Simulation summary

[PBEsol] RuNiCoSi6 (Imm2, no. 44): density ρ = 5.345 g cm⁻³, average nearest-neighbor distance = 2.319 Å, cell length a = 3.788 Å, unit-cell parameter b = 5.529 Å, cell length c = 11.49 Å, avg. distance from Ni to its 8 NNs = 2.336 Å
[PBEsol] Cd7ZnTe8 (P3m1, no. 156): density ρ = 5.833 g cm⁻³, average nearest-neighbor distance = 2.752 Å, cell length a = 9.087 Å, cell length c = 7.455 Å, avg. distance from Cd to its 4 NNs = 2.807 Å, avg. distance from Zn to its 4 NNs = 2.656 Å
[PBEsol] Sr2HfPbO6 (P4/mmm): density ρ = 7.592 g cm⁻³, average nearest-neighbor distance = 2.227 Å, cell length a = 5.872 Å, cell length c = 4.167 Å, avg. distance from Sr to its 12 NNs = 2.940 Å
[r2SCAN] ellisite (Tl3AsS3) (R3m, no. 160): density ρ = 6.733 g cm⁻³, average nearest-neighbor distance = 2.596 Å, cell length a = 9.705 Å, cell length c = 7.113 Å, mean nearest-neighbor distance dNN(S) = 2.259 Å [experiment: density = 7.04 g/cm³ (ellisite, X-ray density, X-ray diffraction), a = 9.57, c = 6.991 Å (diffraction)]
[PBEsol] GaIn3Sb4 (P-43m, no. 215): density ρ = 5.703 g cm⁻³, average nearest-neighbor distance = 2.726 Å, cell length a = 6.402 Å, avg. distance from In to its 4 NNs = 2.805 Å, avg. distance from Ga to its 4 NNs = 2.678 Å
[r2SCAN] Mo2NbWTa2C3N3 (Cm, no. 8): density ρ = 12.00 g cm⁻³, average nearest-neighbor distance = 2.175 Å, cell length a = 5.109 Å, unit-cell parameter b = 8.867 Å, cell length c = 5.550 Å, β (conventional cell) = 90.00 °
[PBEsol] SnRb2Br2Cl4 (I4/mmm, no. 139): density ρ = 3.608 g cm⁻³, average nearest-neighbor distance = 2.749 Å, cell length a = 7.280 Å, cell length c = 10.27 Å, mean nearest-neighbor distance dNN(Br) = 2.600 Å, mean nearest-neighbor distance dNN(Cl) = 2.453 Å
[PBE] ScGaN2 (C2/m): density ρ = 5.511 g cm⁻³, average nearest-neighbor distance = 2.155 Å, cell length a = 10.33 Å, unit-cell parameter b = 3.120 Å, cell length c = 5.400 Å, β (conventional cell) = 98.90 °